First-principles data

PBEsol gives rock-salt lanthanum monotelluride (space group #225) (under biaxial strain of -4.5% in the (111) plane, other dimensions fixed) (remark: without LO-TO splitting) a highest zone-center phonon of 187 cm⁻¹.
As measured, PbWO4 (I41/a) has a highest zone-centre phonon of 906 cm⁻¹ (scheelite, 300 K, Raman scattering). PET-OMAD-S (machine-learned potential) predicts that scheelite-type lead tungstate (space group #88) (remark: without LO-TO splitting) has a highest zone-center phonon of 887 cm⁻¹.
PBEsol predicts that wurtzite cadmium selenide (remark: without LO-TO splitting) has a highest zone-center phonon of 185 cm⁻¹.
PET-MAD-S 1.6 (machine-learned potential) gives anti-CdI2-type tantalum hemicarbide (remark: without LO-TO splitting) a highest zone-center phonon of 608 cm⁻¹.